r2SCAN+rVV10 gives Si<sub>2</sub>CN<sub>4</sub> in Aea2, #41 (-1.2% uniaxial deformation along [100]) a calculated band-gap energy of 4.92 eV. PBEsol+DMFT predicts that NiCu<sub>3</sub>In<sub>2</sub> in P-3m1, #164 (+2.4% (10-10) biaxial strain) has a maximum dynamically screened moment of a d shell in the paramagnetic state of 0.041 Bohr magnetons, a maximum equal-time d-shell moment of 0.934 Bohr magnetons and a quasiparticle mass enhancement of 1.130. r2SCAN+D3(BJ) gives YHBrI in P63mc (-2% uniaxial strain along [0001]) a minimum optical phonon frequency ω<sub>min</sub> at the Γ point (imaginary modes negative) of 20.12 cm⁻¹. r²SCAN gives In<sub>3</sub>Al<sub>3</sub>GaSbAs<sub>6</sub> in Cm, #8 an average volume per atom of 25.9 Å³/atom. r²SCAN predicts that LiAgAt<sub>2</sub> in P3m1, #156 has an average volume per atom of 37.6 Å³/atom. B3LYP gives Zn<sub>2</sub>SnGeN<sub>4</sub> in I-4, #82 a calculated minimum direct band gap of 2.272 eV, a G<sub>H</sub> of 86.98 GPa, a Hill-averaged Young's modulus of 219.6 GPa, an elastic constant C<sub>11</sub> of 221.0 GPa, an elastic constant C<sub>12</sub> of 114.3 GPa and an elastic constant C<sub>13</sub> of 121.5 GPa. rSCAN gives InGaAl2N4 in R3m, No. 160 a calculated minimum direct band gap of 1.456 eV. PET-OMAD-S (machine-learned potential) gives In3PAsSb in Cm a G<sub>H</sub> of 24.10 GPa, a Hill-averaged Young's modulus of 62.67 GPa, a Poisson's ratio (Hill) of 0.300, a Vickers hardness (empirical model) of 3.640 GPa, a polycrystalline longitudinal elastic wave velocity v<sub>l</sub> of 3.941 km s⁻¹ and a transverse elastic wave velocity in the polycrystal of 2.106 km s⁻¹. r2SCAN+D3(BJ) gives C<sub>2</sub>BrNO in P-1, #2 (external pressure of 1.5 GPa) an average volume per atom of 16.5 Å³/atom. PBEsol gives SrAuPtSi2 in I-4m2 (on the lattice of SrAuCuSi2) a ρλ along the c-axis of 13.37 10⁻¹⁶ Ω m². LDA gives Ir<sub>2</sub>CuAl in Fm-3m, #225 a minimum optical phonon frequency ω<sub>min</sub> at the Γ point (imaginary modes negative) of 137.2 cm⁻¹. HSE06 gives TiNbP<sub>2</sub> in R3m, #160 (constrained to the ScNbP<sub>2</sub> lattice) a density of states N(E) averaged over approximately E<sub>F</sub> ± 0.2 eV of 0.587 states/eV per atom and a mean Fermi velocity ⟨v<sub>F</sub>⟩ of 3.907 10⁵ m/s. r²SCAN gives Cu2HgSnS4 in I-42m (-0.8% uniaxial strain along [100]) a minimum optical phonon frequency ω<sub>min</sub> at the Γ point (imaginary modes negative) of 43.98 cm⁻¹. PBEsol predicts that orthorhombic platinum silicide in Pnma, #62 (under biaxial strain of +3% in the (100) plane, other dimensions fixed) has a density of states N(E) averaged over approximately E<sub>F</sub> ± 0.2 eV of 0.260 states/eV per atom, a strain energy of 34.36 meV per atom and an average of the two in-plane principal stresses (tension taken as positive) of 11.24 GPa. PBEsol on HSE06 bands + spin-orbit coupling gives CuAu-I GaAlAs<sub>2</sub> a directionally averaged electron mobility at 300 K of 1378 cm2/V·s, a mobility of electrons within the basal plane at T = 300 K of 1325 cm2/V·s, a μ<sub>n</sub> (∥ c, T = 300 K) of 1483 cm2/V·s, a p-type carrier mobility at 300 K (orientational average) of 227.4 cm2/V·s, a hole mobility within the (001) plane at 300 K of 226.1 cm2/V·s and a mobility of holes in the c direction at 300 K of 230.2 cm2/V·s. HSEsol predicts that epsilon-FeSi-type nickel monosilicide (remark: without LO-TO splitting) has a highest optical phonon frequency at Γ of 395 cm⁻¹. In the lab, NiSi (Pnma) shows a highest zone-centre phonon of 398 cm⁻¹ (film, Raman scattering at room temperature). PBEsol predicts that InSbO<sub>3</sub> in R3m, #160 has an average volume per atom of 15.7 Å³/atom. PET-OMat-S (machine-learned potential) predicts that In3AlSb4 in P-4m2 has a formation energy of -0.11 eV/atom. PBEsol predicts that Nb2TaIr in P42/mmc has a calculated band-gap energy of 0.00 eV. r²SCAN gives 3C-aluminum nitride (-3% uniaxial deformation along [110]) a ρ of 3.320 g/cm3, a mean nearest-neighbour (NN) spacing of 1.875 Å, a minimum first-shell coordination distance d<sub>min</sub> of N of 1.875 Å, a first-shell N bond distance (max.) of 1.889 Å and a mean lateral strain ε<sub>lat</sub> of 0.656 %. As measured, unstrained AlN (hexagonal, P63mc) has a density of 3.26 g/cm³ (theoretical). HSE06 gives AgHg<sub>2</sub>GaSeS<sub>3</sub> in Cm, #8 a hole conductivity effective mass (directional harmonic mean) of 0.324 mₑ and a formation energy referenced to the I-42m phases of AgHg<sub>2</sub>GaSe<sub>4</sub> and AgHg<sub>2</sub>GaS<sub>4</sub> of 3.241 meV per atom. HSE06 predicts that Y2IrSi2 in P4/mbm has an average volume per atom of 18.7 Å³/atom. TPSS gives Ba<sub>3</sub>BeN<sub>2</sub>O in P4/mmm, #123 an electron effective mass of 0.51 mₑ. r2SCAN+rVV10 predicts that GaAlNP in P3m1, #156 has a calculated band-gap energy of 0.00 eV.